| compound | space group | system | method | result | expt. |
|---|---|---|---|---|---|
| LiInSn2O6 | No. 146 | - | r²SCAN | calculated band gap 2.39 eV | - |
| Mg2LaYSc2Pt4 | C222 | - | vdW-DF-C09 | density of states within about 0.4 eV of the Fermi level 0.721 states/eV per atom | - |
| CdO | Fm-3m | - | r²SCAN | lattice constant a 4.706 Å; density 8.184 g/cm³; mean distance to the nearest neighbour 2.353 Å; mean distance from Cd to its 6 nearest neighbours 2.353 Å | a = 4.697 Å (diffraction), density 8.15 g/cm³ (293 K, crystalline) |
| zinc-blende AlP | - | +2% uniaxial strain along [110], other dimensions held | r²SCAN | calculated smallest direct gap 3.665 eV | unstrained AlP (zincblende, F-43m): smallest direct gap 3.63 eV (at zone centre, extrapolated to 0 K) |